First-principles data

| crystal | symmetry | case | expt. | functional | remark | result |
|---|---|---|---|---|---|---|
| As3Ge2Hg2P | C2, #5 | (001) plane strained biaxially by +0.5% | - | DFT (PBEsol) | - | volume 25 Å³/atom |
| AsITe | P21/m, #11 | (100) plane strained biaxially by +1.2% | - | HSE06+D3 | - | longest distance from As to its first shell of neighbours 3.221 Å; strain normal to the (100) plane -1.343 % |
| Be2S3Te2Zn3 | R3m, #160 | +5.4% shear deformation between [0001] and [1-100] | - | HSE06 hybrid DFT | - | theoretical band gap 1.5 eV |
| Mn2NbS6 | C2/m, #12 | - | - | DFT-LDA | - | density of states within about 0.2 eV of the Fermi level 0.519 states/eV per atom; spin polarisation near the Fermi level -57.89 %; largest spin moment on one atom 2.503 μB |
| Ag4C4N4STe3 | Pm, #6 | +4.5% biaxial strain in (001), no Poisson relaxation | - | DFT (PBEsol) | - | median energy of the optical transitions 5.047 eV; energy relative to the unstrained cell 8.555 meV/atom; mean in-plane stress, positive in tension 1.247 GPa |
| Cu4LaMg2Sm | P-6m2, #187 | ε_[0001] = +0.5%, uniaxial | - | MACE-MPA-0 (machine-learned potential) | - | energy relative to the unstrained cell 0.062 meV/atom; uniaxial stress, positive in tension 0.189 GPa |
| Al4Co5Pb | P4/mmm, #123 | - | - | PET-OMat-S (machine-learned potential) | - | lowest optical phonon at the zone centre (negative if imaginary) 44.00 cm⁻¹ |
| NbS2 | - | isolated sheet, uniaxially strained in-plane by +2%, normal to a shortest lattice vector, remaining dimensions unchanged | - | DFT (PBEsol) | - | lowest optical phonon at the zone centre (negative if imaginary) 224.2 cm⁻¹ |
| S4Se2Sn2W | P3m1, #156 | - | - | DFT-LDA | doubtful: it includes the strain energy of another functional's geometry | formation energy -0.3 eV/atom |
| RTP (O5PRbTi) | - | under 5 GPa | - | r2SCAN meta-GGA | doubtful | hole mass (harmonic mean over directions) 1.847 m_e |
| EuGe2-type BaSi2 | - | ε_[1-100] = -1%, uniaxial | unstrained BaSi2 (orthorhombic, BaSi2 type, Pnma): band gap = 1.3 eV (300 K, indirect; one of two listed values) | LAK | - | theoretical band gap 0.0 eV |
| AlB2N2P | P3m1, #156 | under 2 GPa | - | WC | - | theoretical band gap 0.2 eV |
| As2BGa3PSb | P1, #1 | - | - | DFT (PBEsol) | - | volume 21 Å³/atom |
| CoFePd2 | Imm2, #44 | at the lattice parameters of Mn2FeCo | - | HSE06 hybrid DFT | - | density of states within about 0.2 eV of the Fermi level 0.326 states/eV per atom; spin polarisation near the Fermi level -48.48 %; largest spin moment on one atom 3.264 μB |
| Ag2Ni5Zr | I4/mmm, #139 | - | - | EAM (force field) | without LO-TO splitting | highest zone-center phonon 269 cm-1 |
| BeCu2S4Si | Ama2, #40 | - | - | r2SCAN+D3(BJ) | - | volume 16 Å³/atom |
| rhombohedral Se | R-3, #148 | under 1.5 GPa | - | vdW-DF3-opt2 | - | electron effective mass 0.20 m_e |
| C2NbZr | P4/mmm, #123 | - | - | DFT (PBEsol) | - | volume 12 Å³/atom |
| AuIn4Y5 | P4/mmm, #123 | - | - | DFT (PBEsol) | - | density of states within about 0.2 eV of the Fermi level 0.671 states/eV per atom |
| Al3CoNi3Pt | P4mm, #99 | - | - | DFT-LDA | - | density of states within about 0.2 eV of the Fermi level 0.613 states/eV per atom |
| BGaP2 | R3m, #160 | - | - | vdW-DF-C09 | - | hole mass (harmonic mean over directions) 0.274 m_e |
| AgBaBiSr | F-43m, #216 | - | - | PET-MAD-S 1.6 (machine-learned potential) | - | formation energy -0.8 eV/atom |
| C4Cl3CoGeO4 | R3, #146 | under 1.5 GPa | - | optB88-vdW | - | volume 17 Å³/atom |
| Ni7W | I4/mmm, #139 | - | - | EAM (force field) | - | lowest optical phonon at the zone centre (negative if imaginary) 132.9 cm⁻¹ |
| Sr3N2 | R-3c | - | - | r2SCAN meta-GGA | - | elastic constant C33 89.83 GPa; elastic constant C44 25.84 GPa; Poisson's ratio (Hill average) 0.298; longitudinal speed of sound in a polycrystal 4.711 km/s; transverse speed of sound in a polycrystal 2.526 km/s; elastic Debye temperature 296.9 K |
| Ni4PdPt2 | C2/m, #12 | - | - | PET-OMat-S (machine-learned potential) | - | bulk modulus 202 GPa |
| YPd6Sb | P4/mmm | -2.4% uniaxial strain along [001] | - | PET-MAD-S 1.6 (machine-learned potential) | - | energy relative to the unstrained cell 3.202 meV/atom; uniaxial stress, positive in tension -2.538 GPa |
| TaCo5Zn4 | P4/mmm | - | - | MACE-MPA-0 (machine-learned potential) | doubtful: the cell is unstable against strain in DFT | elastic constant C44 95.49 GPa; Poisson's ratio (Hill average) 0.338 |
| CrNi3 | Pmmm, #47 | +1.5% biaxial strain in (001), no Poisson relaxation | - | DFT (PBEsol) | - | mean distance to the nearest neighbour 2.424 Å; shortest distance from Ni to its first shell of neighbours 2.412 Å; longest distance from Ni to its first shell of neighbours 2.497 Å |
| CuGaSe4Sn | I-4, #82 | - | CuGaSe4Sn (tetragonal): band gap = 1.42 eV | evGW0@PBEsol | - | theoretical band gap 1.4 eV |
| Al2As3Na2 | P21/c, #14 | (010) plane strained biaxially by -1.2% | Al2As3Na2 (P21/c): a = 13.114, b = 6.71, c = 14.448 Å (diffraction structure determination, on the paper's own axes) | HSE06 hybrid DFT | - | lattice constant a 12.96 Å; lattice constant b 6.762 Å; lattice constant c 14.30 Å; density 3.441 g/cm³; mean distance to the nearest neighbour 2.594 Å; shortest distance from Al to its first shell of neighbours 2.448 Å |
| GaInPSb | P2221, #17 | (001) plane strained biaxially by +3% | - | DFT (PBEsol) | - | energy relative to the unstrained cell 11.94 meV/atom; mean in-plane stress, positive in tension 2.336 GPa |